wurtzite HgTe (P63mc) / PBE / average volume per atom: 37 Å³ per atom [expt.: HgTe (F-43m): volume 33.70 Å³/atom (diffraction)]
tantalum titanium silicide (TaTiSi₂) (R3̄m, #166) / PBEsol / average volume per atom: 16 Å³ per atom
MgZnSe2 (R3m) / PBE / average volume per atom: 25 Å³ per atom
Cd₃S₃SeZn (P1, #1), P1 order with 46% unlike pairs / Stillinger-Weber (force field) / average volume per atom: 24 Å³ per atom
Cd2HgTe3 (I-4m2) / vdW-DF-cx / average volume per atom: 36 Å³ per atom
erbium cobalt boride (ErCo₃B₂) (P6/mmm, #191) / PET-OMat-S (machine-learned potential) / average volume per atom: 11 Å³ per atom [expt.: volume 10.94 Å³/atom (diffraction)]
zirconium cobalt germanide (Zr₄Co₇Ge₆) (Im3̄m, #229) / PBEsol / average volume per atom: 14 Å³ per atom
NaAgH2O2 (P21212) / PBEsol / average volume per atom: 11 Å³ per atom
AsCo₄Sb₃Zr₄ (P4̄3m, #215) / PET-OMat-S (machine-learned potential) / average volume per atom: 18 Å³ per atom
potassium niobium sulfide (KNbS₃) (R3m, #160) / LDA / average volume per atom: 22 Å³ per atom
C₂Cd₃Te₂Zn₃ (Cmm2, #35) / PET-OMAD-S (machine-learned potential) / average volume per atom: 20 Å³ per atom
CHf₄N₂ (Cmme, #67), +1.6% biaxial strain in the (001) plane / SevenNet-0 (machine-learned potential) / average volume per atom: 14 Å³ per atom
molybdenum tin sulfide (MoSnS₄) (Cmmm, #65) / PBEsol / average volume per atom: 21 Å³ per atom
La2MoFeSi2 (P-4m2) / PBE / average volume per atom: 21 Å³ per atom
BiSb₃Te₆ (R3m, #160), -1.2% uniaxial strain along [1-100] / PBE+D3(BJ) / average volume per atom: 32 Å³ per atom
gallium aluminum nitride (GaAlN₂) (P3m1, #156), -1% biaxial strain in the (0001) plane / PBE / average volume per atom: 11 Å³ per atom